Computed values

1. monoclinic ZrTiSe₄ (P2/m), [010] axis strained uniaxially by -3%: DFT-r2SCAN N(E) within ~0.2 eV of EF 0.124 states/eV per atom
2. tetragonal CsNa₂PO₄ (I4̄2m): PET-MAD-S 1.6 (machine-learned potential) mean atomic volume 15.5 Å^3/atom
3. monoclinic carbon dioxide (C2/c): SevenNet-l3i5+D3(BJ) (machine-learned potential) mean atomic volume 16.1 Å^3/atom [measured: CO2 (Pa-3): volume = 14.82 Å³/atom (150 K, diffraction)]
4. rhombohedral AgNi₂IO₆ (R3): DFT-PBEsol (remark: not the ground state; doubtful: the run may have ended in a false, metastable or unconverged electronic or spin state) enthalpy of formation -0.42 eV/atom
5. tetragonal Pd₅PbGe (P4/mmm): MACE-MPA-0 (machine-learned potential) (remark: without LO-TO splitting) highest-frequency Γ mode without LO–TO splitting 217 cm-1
6. cubic TaAg₃ (Fm3̄m): r2SCAN+SOC enthalpy of formation 0.49 eV/atom
7. rhombohedral scandium orthoaluminate (R3̄c): WC mean atomic volume 9.5 Å^3/atom [measured: ScAlO3 (Pnma): volume = 9.30 Å³/atom (diffraction)]
8. trigonal RePt₂SSe₅ (P3m1): r2SCAN+rVV10 magnetic moment per atom 0.28 μB/atom